Simulation summary

crystal  space group  system  method  remark  result  measured
Fe2YGe2  I4/mmm, tetragonal  (001)-plane biaxial strain: +1.5%  PBEsol  -  average DOS within approximately ±0.2 eV of the Fermi level 0.979 states/eV per atom; max. atomic spin moment ms 0.182 μ_B; strain-induced change in total energy 2.358 meV per atom; avg. in-plane stress (+ = tension) 1.759 GPa  -
gamma-manganese sulfide  P6_3mc, hexagonal  pressurized to 4.5 GPa  PBEsol+SOC  not the ground state  net magnetization 2.28 μ_B/atom  -
ordered Hg0.2Mg0.8Se0.4Te0.6  R3m, rhombohedral  under uniaxial strain of -1.6% in the [11-20] direction  HSE06  -  calculated minimum direct band gap 1.483 eV; directional harmonic mean hole mass ⟨1/mh*⟩⁻¹ 0.307 m_0  -
C10H12Br2CuN4O2  P-1, triclinic  pressurized to 4 GPa  optB86b-vdW  -  net magnetization 0.00 μ_B/atom  -
SnRbTe2  I4/mcm, tetragonal  -  r2SCAN  -  mass density 5.063 g/cc; mean NN distance 3.153 Å; cell length a 8.940 Å; lattice parameter c 7.541 Å; mean distance between the rubidium site and the 10 closest atoms 3.784 Å  -
mitrofanovite Pt3Te4  -  -  PBEsol  -  volume per atom 23.1 Å³ per atom  volume = 23.21 Å³/atom (diffraction)
BaSr3O4  Cmmm  -  PBEsol+D3(BJ)  doubtful: it includes the strain energy of another functional's geometry  E_f -2.89 eV atom⁻¹  -
TiSiC2  R3m, rhombohedral  -  SevenNet-0 (machine-learned potential)  without LO-TO splitting  highest phonon wavenumber at q = 0 (without LO–TO splitting) 830 cm⁻¹  -
Al3PtMn2  Pmmm, orthorhombic  90° spiral magnetic order  r2SCAN  doubtful: it relaxed to a cell whose proportions differ from the given one's by over 8%  volume per atom 13.9 Å³ per atom  -
RuSr2S4  I4/mmm, tetragonal  -  PBEsol  -  average DOS within approximately ±0.2 eV of the Fermi level 0.668 states/eV per atom  -
Cu2HgTiS4  I-42m  +0.75% uniaxial strain along [100]  PBEsol  doubtful  directional harmonic mean hole mass ⟨1/mh*⟩⁻¹ 0.832 m_0  -
AgLuSi  P-62m, hexagonal  -  r2SCAN  -  cell length a 6.909 Å; lattice parameter c 4.119 Å; mass density 9.096 g/cc; mean NN distance 2.727 Å; shortest Ag–X distance (X in the first shell) 2.633 Å; first-shell Ag bond distance (max.) 3.256 Å  a = 6.923, c = 4.11 Å